{"compound": "MgIn2Se4", "space_group": "#97", "method": "r2SCAN", "volume [Å³/atom]": 26.5}
{"compound": "HfSe2", "space_group": "#166", "system": "biaxial ε_∥ = -3%, (0001) plane", "method": "rev-vdW-DF2", "volume [Å³/atom]": 24.6}
{"compound": "MoSe2", "space_group": "#166", "method": "LDA", "volume [Å³/atom]": 19.1}
{"compound": "LaPdCuZn", "space_group": "#160", "method": "optB88-vdW", "volume [Å³/atom]": 20.6}
{"compound": "CaIrGe2", "space_group": "R-3m", "method": "r2SCAN", "volume [Å³/atom]": 19.6}
{"compound": "Ag6TeO6", "space_group": "#148", "method": "SevenNet-0 (machine-learned potential)", "remark": "doubtful: it relaxed to a cell whose proportions differ from the given one's by over 8%", "volume [Å³/atom]": 15.5}
{"compound": "LiLaScCd", "space_group": "#216", "method": "PET-OMat-S (machine-learned potential)", "volume [Å³/atom]": 26.1}
{"compound": "TiTaPtAl5", "space_group": "P4/mmm", "method": "PBEsol", "volume [Å³/atom]": 15.4}
{"compound": "HfNbZnC", "space_group": "#164", "method": "optB88-vdW", "volume [Å³/atom]": 15.6}
{"compound": "Rb2CaMgF6", "space_group": "#225", "method": "SevenNet-l3i5+D3(BJ) (machine-learned potential)", "volume [Å³/atom]": 15.6}
{"compound": "NaCl-type SnSe", "system": "-1.2% [110] uniaxial strain", "method": "PBEsol", "volume [Å³/atom]": 26.2, "experiment": "unstrained SnSe (Fm-3m): volume 27.27 Å³/atom (diffraction)"}
{"compound": "Hg4Cu", "space_group": "#139", "method": "r2SCAN", "volume [Å³/atom]": 21.7}
{"compound": "Cs2InGaSe4", "space_group": "#5", "method": "PET-OMat-S+D3(BJ) (machine-learned potential)", "volume [Å³/atom]": 35.4}
{"compound": "HfPt2SSe5", "space_group": "P3m1", "method": "rVV10", "volume [Å³/atom]": 22.8}
{"compound": "LaRu2SiP", "space_group": "I4mm", "method": "PET-OMat-S (machine-learned potential)", "volume [Å³/atom]": 17.5}
{"compound": "YZr3", "space_group": "#194", "method": "PET-OMat-S (machine-learned potential)", "volume [Å³/atom]": 25.1}
{"compound": "YScIrZn", "space_group": "#216", "method": "PBEsol+SOC", "volume [Å³/atom]": 18.7}
{"compound": "CdSiF6", "space_group": "#225", "method": "SCAN+rVV10", "volume [Å³/atom]": 14.8}
{"compound": "CsCu2BiCl6", "space_group": "#148", "system": "under 0.5 GPa pressure", "method": "MACE-MPA-0+D3(BJ) (machine-learned potential)", "volume [Å³/atom]": 31.7}
{"compound": "HgZnS2", "space_group": "#160", "method": "HSE06", "volume [Å³/atom]": 22.8}
{"compound": "Ag3BiS4", "space_group": "I-42m", "method": "PET-OMAD-S (machine-learned potential)", "volume [Å³/atom]": 24.0}
{"compound": "SrMgZn2Al2", "space_group": "#164", "method": "MACE-MPA-0 (machine-learned potential)", "volume [Å³/atom]": 21.7}
{"compound": "AcGaF6", "space_group": "#166", "system": "under 4 GPa pressure", "method": "PBEsol", "volume [Å³/atom]": 12.2}
{"compound": "CdTe", "system": "-1.6% [110] uniaxial strain", "method": "MS2", "volume [Å³/atom]": 34.4, "experiment": "unstrained CdTe (F-43m): volume 34.01 Å³/atom (diffraction)"}